rhombohedral Bi2 Ge1 Te4 (R-3m), ultrathin sheet, 1-layer by rev-vdW-DF2 => formation energy per atom -0.1 eV per atom
(11-20)-oriented trigonal Be1 S3 Se1 Zn3 surface (P3m1), film 3.7 angstroms in thickness by PBE+D3(BJ) => VBM depth below vacuum 6.3 eV
rhombohedral O1 Tl2 (R-3m), ultrathin sheet, 2 monolayers by PBE+D3(BJ) (remark: doubtful) => thickness t measured between outermost atomic centres 9.347 Å, average interlayer spacing 6.304 Å
rhombohedral C2 Si1 Ta1 (R3m), point defect Li_i^{×}, supercell size: 28 atoms, reference: pure elements by optB88-vdW (remark: doubtful: it includes the strain energy of another functional's geometry) => ΔEf 0.5 eV
Au1 Cu1, (110)-oriented film, t ≈ 10 Å, outermost Au atoms replaced with Zn by PBEsol (remark: doubtful) => DOS within ~0.2 eV of EF 0.391 states/eV per atom
VSeTe (P-3m1), sheet, 1 layer by LDA (remark: doubtful) => E_vac − EF 5.5 eV
LiBSTe (Pmm2), neutral B-on-Li antisite, 32-atom cell by PBEsol => largest host-atom relaxation distance 0.747 Å
Al1 Cu1, (100)-oriented film, t ≈ 9 Å, outermost Al atoms replaced with Pt by r2SCAN => E_vac − EF 4.5 eV
trigonal ordered ZnS0.75Se0.25 (P3m1) by LDA => average volume per atom 19 Å³ per atom
Sc3Ga2Al3N8 (Pm) by LDA => me* 0.31 m_0
hexagonal In1 Mn1 O3 (P63/mmc) by HSE06 (remark: not the ground state) => maximum atom-resolved spin moment 3.308 μ_B; vs lab value: In1 Mn1 O3 (P63cm): ordered moment = 3.25 μB (for Mn, at 1.5 K, by neutron diffraction, on a powder)
triclinic Bi1 Sb1 Se1 Te2 (P1), point defect Va_Sb^{×} (next to 4 Se and 2 Te), supercell size: 30 atoms, reference: pure elements by PBE+D3(BJ) => ΔEf 1.8 eV
HfTiO4 (Pc), neutral O vacancy (site 2 of 4), 24-atom cell by HSE06 => calculated widest DOS gap near the Fermi level EF 3.296 eV, calculated energy gap between occupied and unoccupied states 1.285 eV; vs lab value: HfTiO4 (orthorhombic, Pbcn): optical gap = 3.42 eV (nanostructure, nanocrystalline sputtered film, allowed indirect transition, optical transmission)
orthorhombic ordered Ga0.5Al0.5N (Pmc21) by PBE => length of lattice vector a 3.173 Å, b lattice parameter 5.487 Å, c-axis length 5.143 Å
(11-20)-oriented rhombohedral ordered Sn0.5Si0.5C surface (R3m), film 5.0 angstroms in thickness by HSE06@PBE => E_vac − E_CBM 4.4 eV
cubic Ba2 Ca1 Mo1 O6 (Fm-3m) by PBEsol => formation energy per atom -2.8 eV per atom
monoclinic Nb1 O7 Sc1 Y2 (Cm) by MACE-MPA-0 (machine-learned potential) (remark: without LO-TO splitting) => highest Γ-point phonon frequency 823 1/cm
ordered CrOBr0.5Cl0.5, ultrathin sheet by r2SCAN => maximum atom-resolved spin moment 2.448 μ_B, mixing energy relative to isostructural CrOBr and CrOCl sheets -2.493 meV atom⁻¹
thortveitite-type Sc2Si2O7 by LDA => formation energy per atom -3.6 eV per atom
PbBrI (R3m) by rev-vdW-DF2 => average volume per atom 39 Å³ per atom
orthorhombic ordered Hf0.25Ti1.75N (Amm2), point defect S_N (site 1 of 3), substitution level 1/8 by r2SCAN => substitution energy E_sub 1.8 eV
cubic Nb1 O1 (Pm-3m) by LAK => DOS within ~0.4 eV of EF 0.352 states/eV per atom
(100)-oriented orthorhombic IrSi surface, film 11.1 angstroms in thickness by PBE => E_vac − EF 5.0 eV; vs lab value: IrSi (Pnma): work function = 5.08 eV (photoemission in UHV)
(11-20)-oriented hexagonal Ir1 Mo1 surface (P-6m2), film 8.3 angstroms in thickness by PW91 => DOS within ~0.2 eV of EF 1.089 states/eV per atom